Computed values

La2Pd4Ge3Si (P-4m2), Ag substituting for Pd (site 1 of 3), 1 in 16; DFT-PBEsol; substitutional energy: 0.94 eV
Cr$_{3}$Rh$_{4}$ (I4/mmm), (100) facet, 6.6 Å film; DFT (r2SCAN) (remark: doubtful: the cells may be in different spin or electronic states, so their differences needn't come from the stated change); average nearest-neighbor distance: 2.509 Å; minimum nearest-neighbour distance: 2.452 Å
Ca$_{4}$AuGa$_{3}$ (Pmm2); DFT-PBEsol; N(E) within ~0.4 eV of E$_{F}$: 0.644 states/eV per atom
W$_{7}$Mo$_{5}$ (C2/m), (100) facet, 6.7 Å film; hybrid DFT (HSE06); N(E) within ~0.2 eV of E$_{F}$: 0.612 states/eV per atom
SrMgAgAl$_{2}$ (Imm2), (010) facet, 9.0 Å film; DFT (r2SCAN); average nearest-neighbor distance: 2.769 Å; film thickness t from the outermost nuclear positions: 6.801 Å; minimum nearest-neighbour distance: 2.574 Å
Mg$_{4}$Zn$_{3}$ (P6/mmm), substitutional cadmium impurity at the magnesium site (Cd$_{\mathrm{Mg}}$) (14-fold site), 1 in 24; DFT (r2SCAN); N(E) within ~0.4 eV of E$_{F}$: 0.292 states/eV per atom
Si$_{2}$CGe (Fmm2); DFT-PBEsol; E$_{f}$: 0.36 eV per atom
ScTl$_{2}$BiSe$_{4}$ (P2/m), neutral bismuth on the thallium site (Bi$_{\mathrm{Tl}}$) (site 1 of 2), 32-atom cell, from the pure elements; PET-OMat-S (machine-learned potential); formation energy: 1.79 eV
Sc2VC2 (C2/c), (110) surface, 9.1 Å film; DFT (r2SCAN); average nearest-neighbor distance: 2.060 Å; film thickness t from the outermost nuclear positions: 8.493 Å; minimum nearest-neighbour distance: 1.924 Å
RhPt$_{5}$ (P4/mmm); PET-MAD-S 1.6 (machine-learned potential) (remark: without LO-TO splitting); top zone-centre optical mode: 204 cm-1
Cd$_{3}$HgSeTe$_{3}$ (P1); DFT (r2SCAN); lattice parameter along the a axis: 4.578 Å; b: 7.900 Å; c-axis lattice parameter: 7.911 Å
Cu$_{4}$TeSe$_{5}$ (Pmmn), substitutional phosphorus impurity at the selenium site (P$_{\mathrm{Se}}$) (next to 4 Cu), 1 in 20; DFT-PBEsol; N(E) within ~0.4 eV of E$_{F}$: 0.540 states/eV per atom
Ac$_{4}$Cu$_{4}$O$_{4}$SeS$_{3}$ (I4mm); hybrid DFT (HSE06); excess enthalpy over a mechanical mixture of P4/nmm AcCuOS and P4/nmm AcCuOSe: 0.925 meV atom⁻¹
Hf$_{4}$ZrS$_{5}$Se$_{5}$ (Cm); HSE06+D3; atomic volume: 24.3 Å3/atom
Ba$_{6}$Pd$_{2}$Zn (P$\bar{3}$1m); DFT-PBEsol; elastic constant C$_{33}$: 25.87 GPa; elastic constant C$_{44}$: 8.87 GPa; Poisson's ratio (Voigt–Reuss–Hill average): 0.294; polycrystalline longitudinal elastic wave velocity v$_{l}$: 2.485 km s⁻¹; polycrystalline shear wave velocity: 1.341 km s⁻¹; Θ$_{D}$ (elastic): 125.9 K
Ba2Sr2Se3Te (I4/mmm); vdW-DF-C09; polycrystalline shear modulus in the Voigt-Reuss-Hill approximation: 25.20 GPa; modulus of elasticity (Hill average): 63.15 GPa; elastic constant C$_{11}$: 102.2 GPa; elastic constant C$_{12}$: 10.09 GPa; elastic constant C$_{13}$: 12.79 GPa; elastic constant C$_{33}$: 107.7 GPa
Ac$_{4}$Ag$_{4}$O$_{4}$SeS$_{3}$ (I4mm); hybrid DFT (HSE06); atomic volume: 20.4 Å3/atom
MgTi$_{3}$O$_{6}$ (R$\bar{3}$), (11$\bar{2}$0) facet, 7.7 Å film; r2SCAN+rVV10; electron affinity χ: 3.86 eV
Mg$_{2}$Pd$_{5}$Au$_{5}$ (C2/m), neutral palladium on the magnesium site (Pd$_{\mathrm{Mg}}$), 36-atom cell, from the pure elements; DFT (r2SCAN); formation energy: 1.66 eV
distrontium stannate (Sr$_{2}$SnO$_{4}$) (P4$_{2}$/ncm), substitutional titanium impurity at the tin site (Ti$_{\mathrm{Sn}}$), 1 in 4; hybrid DFT (HSE06); calculated largest E$_{g}$ near the Fermi energy: 4.928 eV; calculated energy gap between occupied and unoccupied states: 4.928 eV; vs measured: undoped Sr2SnO4 (Cmce): optical gap 4.6 eV (roughly, at an unstated temperature, by optical absorption)
CsPbBiCl$_{6}$ (P312), (11$\bar{2}$0) facet, 11.0 Å film; DFT-PBEsol; calculated VBM–CBM gap: 3.22 eV
YPd$_{2}$Sn, (110) thin film, about 7 Å thick, with Ni for the outermost Pd; DFT (r2SCAN); work function φ: 3.50 eV
L21 DyCu2In; DFT-PBEsol; N(E) within ~0.4 eV of E$_{F}$: 1.746 states/eV per atom; spin polarisation in the vicinity of the Fermi level: -77.77 %; largest local spin magnetic moment μ$_{spin}$: 4.783 μ_B
LaCr$_{6}$S$_{8}$ (R$\bar{3}$), substitutional selenium impurity at the sulfur site (Se$_{\mathrm{S}}$) (3-fold site), 1 in 16; OFR2; N(E) within ~0.4 eV of E$_{F}$: 0.434 states/eV per atom